Crystal  Symmetry  System  Theory  Remark  Result  lab value
Bi2O8Sr3  #166  -  evGW0@PBEsol  -  calculated bandgap energy 3.31 eV  -
CoIrTa  #194  -  DFT-HSE06  -  minimum optical phonon frequency ω_min at the Γ point (imaginary modes negative) 116.3 cm⁻¹  -
AsIrO4  #15  -  DFT-r2SCAN  -  mean As-site bond distance (CN = 4) 1.942 Å  -
CdMnTe2  #160  -  DFT-PBEsol  not the ground state  maximum local spin moment 4.260 μ_B  -
NiO4W  #13  -  HISS  not the ground state  V/N 10.6 Å³/atom  volume = 10.65 Å³/atom (diffraction)
Ba2CdS3  Pnma  -  LAK  -  calculated bandgap energy 2.83 eV  -
CTe2  #60  at 1 GPa  r²SCAN+D3(BJ)  -  distance from C to its farthest first-shell neighbor 1.903 Å; volume strain εV -10.28 %  -
C3H9ClSi  P21/m  -  HSE12s  -  calculated bandgap energy 7.32 eV  -
Li3NaO4  #1  P1 configuration  DFT-PBEsol  doubtful: the cells may differ in a second way, such as a distortion that only some of them made, so their differences needn't come from the stated change  total energy with respect to the Cm-ordered phase -28.14 meV/atom  -
AlInS2  #8  -  PET-OMAD-S (machine-learned potential)  -  Voigt–Reuss–Hill shear modulus 15.35 GPa; Young's modulus E in the Hill approximation 37.95 GPa; Hill-averaged Poisson ratio 0.236; vL (polycrystal) 3.495 km s⁻¹; S-wave velocity of the polycrystalline material 2.054 km s⁻¹; elastic Debye temperature θD 236.6 K  -
CdMn2Ti  #123  -  WC  doubtful  V/N 14.4 Å³/atom  -
AsHfSbTi  #156  P3m1-ordered, unlike-pair fraction 38%  DFT-r2SCAN  -  ρ_calc 8.541 g/cm3; avg. NN distance rNN 2.669 Å; unit-cell edge length a 3.843 Å; lattice constant c 25.72 Å  -
GaTe2Tl  #140  -  DFT-r2SCAN  -  elastic tensor component C33 67.50 GPa; elastic tensor component C44 14.89 GPa; Hill-averaged Poisson ratio 0.261; vL (polycrystal) 2.534 km s⁻¹; S-wave velocity of the polycrystalline material 1.441 km s⁻¹; elastic Debye temperature θD 150.6 K  Debye temperature = 155 K (TlSe type)
RbLiMgSe2  I-4m2  -  DFT (LDA)  -  effective mass of electrons 0.22 m_e  -
AgAl  #63  -  DFT-PBEsol  -  V/N 16.6 Å³/atom  AgAl (R-3m): volume = 17.18 Å³/atom (diffraction)
PbSeSnTe  #160  -  PET-OMAD-S (machine-learned potential)  doubtful: it includes the strain energy of another functional's geometry  ΔEf -0.40 eV atom⁻¹  -
Nb5Ta4  #139  -  SCAN  -  density of states within about 0.2 eV of the Fermi energy 1.368 states/eV per atom  -
Al3Cu2Rh  #123  -  DFT-PBEsol  -  density of states within about 0.2 eV of the Fermi energy 0.356 states/eV per atom  -
CCrFe2Sn  #123  (001)-plane biaxial strain: +2%  rVV10  -  calculated bandgap energy 0.00 eV  -
Nb2PtAg3  Pmm2  -  PET-OMat-S (machine-learned potential)  -  V/N 17.1 Å³/atom  -
MnNb2  #139  -  MACE-MPA-0 (machine-learned potential)  -  V/N 15.6 Å³/atom  -
MgSTe4Zn4  #119  uniaxial strain ∥ [110]: +4.5%  DFT-HSE06  -  unit-cell edge length a 4.349 Å; lattice constant c 29.86 Å; ρ_calc 4.878 g/cm3; avg. NN distance rNN 2.612 Å; minimum first-shell distance around Zn 2.467 Å; distance from Zn to its farthest first-shell neighbor 2.664 Å  -
LiNbS3  #148  -  MACE-MPA-0 (machine-learned potential)  without LO-TO splitting  highest phonon wavenumber at q = 0 (without LO–TO splitting) 369 cm⁻¹  -
CuTi3  #221  (110)-plane biaxial strain: +0.5%  SevenNet-0 (machine-learned potential)  -  V/N 15.7 Å³/atom  unstrained CuTi3 (P4/mmm): volume = 15.53 Å³/atom (diffraction)
Br5Cs2OTa  #107  at 4.5 GPa  ωB97X  -  calculated bandgap energy 7.53 eV  -
Be3Hg3SeTe5  #156  uniaxial strain ∥ [0001]: +1%  DFT-r2SCAN  -  ⟨ε⊥⟩ -0.307 %  -
MgZn4Se2Te3  R3m  -1% uniaxial strain along [11-20]  DFT-r2SCAN  -  V/N 27.0 Å³/atom  -
Heusler FeGaNi2  -  parallel spin alignment  DFT-PBEsol  -  unit-cell edge length a 5.670 Å; ρ_calc 8.854 g/cm3; avg. NN distance rNN 2.455 Å  FeGaNi2 (Heusler, cubic parent phase, Fm-3m): a = 5.74 Å (298 K)
tetragonal P2Zn3  -  (001)-plane biaxial strain: -3%  PET-OMAD-S+D3(BJ) (machine-learned potential)  -  V/N 16.8 Å³/atom  unstrained P2Zn3 (P42/nmc): volume = 18.59 Å³/atom (diffraction)
As2Ga3P  #15  -  DFT (LDA)  doubtful: it includes the strain energy of another functional's geometry  relative energy vs. the C2/m ordering with 56% heteroatomic pairs -1.355 meV/atom  -
Ga7N4P2Sb  #160  -  DFT (LDA)  -  density of states within about 0.4 eV of the Fermi energy 0.123 states/eV per atom  -
Co9CuTiW  #160  +1.5% [1-100] uniaxial strain, lateral dimensions fixed  PET-OMat-S (machine-learned potential)  -  strain energy 2.460 meV/atom; uniaxial tensile stress (negative in compression) 4.479 GPa  -